ScCsS₂ [R3m, no. 160] was studied in HSE06, where its average volume per atom equals 25.9 Å³/atom.
cadmium orthogermanate [C2/m, no. 12] was studied in EV93, where its orientationally averaged effective hole mass (harmonic average) equals 1.573 mₑ.
Within r2SCAN, OsNaCsO₄ [I-4, no. 82] is found to have an average volume per atom of 23.4 Å³/atom.
Within r2SCANh, FrTl2NbS4 [I-42m] (+1.6% uniaxial strain along [110], other dimensions held) is found to have a computed minimum direct band gap of 3.467 eV.
ordered Ga₀.₇₅Al₀.₂₅P₀.₅As₀.₅ [Fmm2, no. 42] was studied in LDA, where its computed minimum direct band gap equals 1.288 eV.
Ta₂BiInO₈ [P-1, no. 2] was studied in PBEsol, where its E_form equals -2.33 eV/atom.
Within SevenNet-0 (machine-learned potential), InHg₂CuSe₄ [I-4, no. 82] (biaxially strained by +1% in the (001) plane) is found to have an average volume per atom of 28.2 Å³/atom.
Within PBEsol, ZrKAsO₅ [C2/c, no. 15] (remark: doubtful) is found to have an orientationally averaged effective hole mass (harmonic average) of 0.772 mₑ.
ordered HgSe₀.₇₅S₀.₂₅ [Amm2, no. 38] was studied in HSE06, where its enthalpy of mixing ΔH_mix from the P42/mnm end members HgS and HgSe equals 5.789 meV atom⁻¹.
Ta₃Ge₄Si₂ [C222, no. 21] was studied in r2SCAN, where its electron-phonon coupling constant λ equals 0.673 and its electronic mean free path ℓ at 300 K equals 4.925 nm.
Within HSE06, chromium tetraphosphide [Immm, no. 71] (remark: doubtful: it relaxed to a cell whose proportions differ from the given one's by over 8%) is found to have a net magnetic moment μ of 0.56 μB per atom.
CZSiS [Pmn2₁, no. 31] (biaxially strained by -0.75% in the (001) plane) was studied in PET-MAD-S 1.6 (machine-learned potential), where its average volume per atom equals 17.7 Å³/atom. In experiments on unstrained Cu2ZnSiS4 (Pmn21), the volume is 18.26 Å³/atom (296 K, diffraction).